Comparing methods with experiment: lattice constant a

pyrochlore Cd2Nb2O7: lab: 10.372 Å (pyrochlore, 298 K, cubic phase) | calculated: PBEsol 10.37 Å; r2SCAN 10.39 Å; PBE 10.49 Å
rock-salt SnSb: lab: 6.142 Å (cubic B1); 6.13 Å (NaCl type); 6.14 Å (NaCl type) | calculated: PBE 6.181 Å; r2SCAN 6.139 Å; PBEsol 6.089 Å
BaInGeH (P3m1): lab: 4.535 Å (powder neutron diffraction) | calculated: HSE06 4.545 Å
hexagonal Laves phase YbOs2: lab: 5.268 Å (MgZn2 type (C14)) | calculated: r2SCAN 5.27 Å
K2Ca(CO3)2 (R-3m): lab: 5.38 Å (bütschliite); 5.382 Å (diffraction) | calculated: PBEsol 5.365 Å; HSE06+D3 5.346 Å; HSE06 5.382 Å; PBE0 5.38 Å; BEEF-vdW 5.473 Å; LDA 5.287 Å; PBE 5.433 Å; r2SCAN 5.395 Å
Li2BeF4 (R-3): lab: 13.19 Å (H1_3 type) | calculated: HSEsol 13.21 Å; PBE0 13.33 Å; BEEF-vdW 13.57 Å; r2SCAN 13.28 Å; PBE 13.49 Å; LDA 13.02 Å; HSE06 13.32 Å; BLYP 13.52 Å
delta′-LiAl3: lab: 4.01 Å (δ' (L1_2), precipitate in Al-Li alloys) | calculated: HSE06 4.016 Å; optB86b-vdW 4.019 Å; PBE 4.026 Å; r2SCAN+D4 3.986 Å; MS2 3.989 Å; PBE0 4.013 Å; PBEsol 4.001 Å; r2SCAN 4 Å
EuPdP (P63/mmc): lab: 4.15 Å (Ni2In type) | calculated: PBEsol 4.109 Å
Er2SbO2 (I4/mmm): lab: 3.815 Å (single crystal, 293 K, single-crystal X-ray diffraction) | calculated: PBEsol 3.753 Å
Cs3NaMo2O8 (P-3m1): lab: 6.344 Å (powder, 295 K, X-ray diffraction) | calculated: r2SCAN 6.33 Å; HSE06 6.407 Å
T′-phase Eu2CuO4: lab: 3.901 Å (X-ray powder diffraction) | calculated: PBEsol 3.866 Å; PBE 3.922 Å
Ni3CuN (Pm-3m): lab: 3.742 Å (polycrystal) | calculated: r2SCAN 3.699 Å